Computed values

According to r²SCANh, LaCoO2 [R-3m] has a theoretical Eg of 2.1 eV. According to r2SCAN, Na3Mn2S4 [C2] has a maximum atomic magnetic moment μ_max of 3.93 μB, a μ0M of 0.00 T, an abs((N_↑ − N_↓)/(N_↑ + N_↓)) at EF of 0.0 % and an E(lowest non-FM order) − E(FM) of -129 meV per magnetic atom. According to r2SCAN, ScTaBe2B2 [P-3m1] has a modulus of rigidity (G) of 166.1 GPa and an E of 380 GPa. According to r2SCAN, ZrGeO4 [I41/amd] has an E_f of -2.8 eV per atom. At the r2SCAN level, CsGd2F7 [Cmmm] shows an E_f of -4.1 eV per atom. According to HSE06, Na5Sm2NbO8 [P2/m] has an E_f of -2.5 eV per atom. Experiment gives VN (NaCl type, Fm-3m) a band gap of 0 eV (a metal, no gap). At the r2SCAN level, WC-type vanadium nitride shows a theoretical Eg of 0.0 eV. At the HSE06 level, BaSi3P4Se [I212121] shows a theoretical Eg of 0.8 eV. At the HSE06 level, KMgAlF6 [F-43m] shows a theoretical lowest direct bandgap of 9.85 eV. According to r2SCAN, FePtO4 [Cmmm] has a maximum atomic magnetic moment μ_max of 3.58 μB, a μ0M of 0.00 T, an abs((N_↑ − N_↓)/(N_↑ + N_↓)) at EF of 0.0 % and an E(lowest non-FM order) − E(FM) of -19 meV per magnetic atom. At the r²SCAN+rVV10 level, Tl3BaBr5 [P212121] shows a theoretical Eg of 3.7 eV. At the r²SCAN+U level, Ag3U4O13 [Amm2] shows a magnetization M of 0.0 μ_B/atom. At the HSE06 level, Cs2Li3GaO4 [Ibam] shows a magnetization M of 0.0 μ_B/atom. At the r2SCAN level, BaPt2As2 [P21/m] (no spin) shows a calculated density of 10.47 g/cm^3, a crystal binding energy relative to isolated atoms of 4.68 eV per atom and a density of states at the Fermi level of 0.43 per eV per atom. Experiment gives In2P2O7 (P21/c) a volume of 14.54 Å³/atom (diffraction). At the r²SCAN+U level, In2P2O7 [R-3] shows a V/N of 19 Å³ per atom. At the r²SCAN+D4 level, Al2Si3O8(OH)2·H2O [P1] shows an E_f of -2.5 eV per atom.